Simulation summary

VCo2Zn (Fm-3m) by DFT-r2SCAN => largest atomic moment 1.35 μB, magnetisation 0.00 T, size of the spin polarisation at Fermi level 0.0 %, lead of parallel spins over the best other order -86.8 meV per magnetic atom
Mn6SiBC2 (No. 38) by DFT-r2SCAN => largest atomic moment 2.57 μB, magnetisation 1.65 T, size of the spin polarisation at Fermi level 21 %, lead of parallel spins over the best other order 84 meV per magnetic atom
AgMnO2 (No. 12) by r2SCAN+U => largest atomic moment 3.35 μB, magnetisation 0.00 T, lead of parallel spins over the best other order -30.9 meV per magnetic atom
Eu3(OH)F5 (No. 8) by DFT-r2SCAN (remark: the magnetic order is undecided) => largest atomic moment 6.76 μB, magnetisation 1.63 T, size of the spin polarisation at Fermi level 100 %, lead of parallel spins over the best other order 2 meV per magnetic atom
La3U2Sb4 (P63/mcm) by r2SCAN+rVV10 (remark: the magnetic order is undecided) => largest atomic moment 3.25 μB, magnetisation 0.40 T, size of the spin polarisation at Fermi level 65 %
In2CrTe4 (No. 5) by r2SCAN+rVV10 (remark: the magnetic order is undecided) => largest atomic moment 3.61 μB, magnetisation 0.00 T, lead of parallel spins over the best other order 0.0 meV per magnetic atom
Cu2NiMnO4 (No. 10) by r2SCAN+U => largest atomic moment 2.78 μB, size of the spin polarisation at Fermi level 22 %
L12 Sc3In by DFT-r2SCAN => largest atomic moment 0.48 μB, magnetisation 0.24 T, size of the spin polarisation at Fermi level 72 %, lead of parallel spins over the best other order 11 meV per magnetic atom; vs lab value: Sc3In (P63/mmc): ordered moment = 0.051 μB (for Sc, magnetisation), saturation moment per atom = 0.038 μB (approximate)
YFe3Si2 (P6/mmm) by DFT-r2SCAN => largest atomic moment 2.29 μB, magnetisation 0.00 T, size of the spin polarisation at Fermi level 0.0 %, lead of parallel spins over the best other order -91.6 meV per magnetic atom
Gd4In2O9 (No. 12) by DFT-r2SCAN => largest atomic moment 6.86 μB, magnetisation 0.00 T, lead of parallel spins over the best other order -3 meV per magnetic atom
LiMn2N2 (R-3m) by DFT-r2SCAN => largest atomic moment 2.30 μB, magnetisation 1.21 T, size of the spin polarisation at Fermi level 4 %
VF3 (No. 74) by r2SCAN+U+rVV10 => largest atomic moment 1.54 μB, magnetisation 0.00 T, lead of parallel spins over the best other order -9 meV per magnetic atom
RaMnO2 (No. 63) by r2SCAN+rVV10 => largest atomic moment 2.45 μB, magnetisation 0.00 T, lead of parallel spins over the best other order -98 meV per magnetic atom
Ba2CuO3Br (C2/m) by r2SCAN+rVV10 => largest atomic moment 0.18 μB, magnetisation 0.04 T, size of the spin polarisation at Fermi level 74 %, lead of parallel spins over the best other order 23 meV per magnetic atom
TlRuO4 (No. 15) by DFT-r2SCAN => largest atomic moment 0.86 μB, magnetisation 0.00 T, size of the spin polarisation at Fermi level 0.0 %, lead of parallel spins over the best other order -15 meV per magnetic atom
TiOI (No. 59) by DFT-r2SCAN (remark: the magnetic order is undecided) => largest atomic moment 0.69 μB, magnetisation 0.17 T, lead of parallel spins over the best other order 0.0 meV per magnetic atom
ZnMn2Te4 (No. 227) by DFT-r2SCAN => largest atomic moment 4.13 μB, magnetisation 0.49 T, size of the spin polarisation at Fermi level 99 %
TlCrCl3 (C2/c) by r2SCAN+U => largest atomic moment 3.42 μB, magnetisation 0.00 T, lead of parallel spins over the best other order -30 meV per magnetic atom
NaTc2As2 (No. 139) by DFT-r2SCAN (remark: the magnetic order is undecided) => largest atomic moment 0.52 μB, magnetisation 0.00 T, size of the spin polarisation at Fermi level 0.0 %, lead of parallel spins over the best other order -1 meV per magnetic atom
Ag2Cr3(P2S6)S4 (No. 5) by r2SCAN+rVV10 (remark: the magnetic order is undecided) => largest atomic moment 2.66 μB, magnetisation 0.07 T, lead of parallel spins over the best other order -16 meV per magnetic atom
Ni2CoGaSe4 (No. 8) by DFT-r2SCAN => largest atomic moment 2.20 μB, magnetisation 0.00 T
FeOCl (No. 59) by r2SCAN+U+rVV10 => largest atomic moment 3.89 μB, magnetisation 0.00 T, lead of parallel spins over the best other order -112 meV per magnetic atom
Li5Fe3Si2O10 (No. 1) by r2SCAN+U => largest atomic moment 3.86 μB, magnetisation 0.34 T, lead of parallel spins over the best other order -62 meV per magnetic atom
Li2CaCr2F8 (No. 89) by r2SCAN+U => largest atomic moment 2.78 μB, magnetisation 0.00 T, lead of parallel spins over the best other order -379.7 meV per magnetic atom
CsCrSe2 (No. 166) by DFT-PBE => largest atomic moment 2.95 μB, magnetisation 0.00 T, lead of parallel spins over the best other order 0.0 meV per magnetic atom
Cu2Mg3Co5O10 (P-1) by r2SCAN+U => largest atomic moment 2.58 μB, magnetisation 0.79 T, lead of parallel spins over the best other order 3 meV per magnetic atom
FeCrO3 (No. 12) by r2SCAN+U => largest atomic moment 3.70 μB, magnetisation 0.00 T, lead of parallel spins over the best other order -152 meV per magnetic atom
CuCo3Ru4O12 (No. 204) by DFT-r2SCAN => largest atomic moment 1.79 μB, magnetisation 0.00 T, size of the spin polarisation at Fermi level 93 %, lead of parallel spins over the best other order -76 meV per magnetic atom
RbRuO4 (No. 88) by DFT-r2SCAN => largest atomic moment 0.37 μB, magnetisation 0.00 T
Ta8CoTe (P4/nmm) by r2SCAN+rVV10 => largest atomic moment 1.63 μB, magnetisation 0.07 T, size of the spin polarisation at Fermi level 7 %, lead of parallel spins over the best other order 0.0 meV per magnetic atom
CoPO4·H2O (No. 2) by r2SCAN+U => largest atomic moment 2.98 μB, magnetisation 0.00 T, lead of parallel spins over the best other order -21 meV per magnetic atom
MnIr2Ga4 (No. 88) by DFT-r2SCAN => largest atomic moment 4.15 μB, magnetisation 0.00 T, size of the spin polarisation at Fermi level 0.0 %, lead of parallel spins over the best other order -4 meV per magnetic atom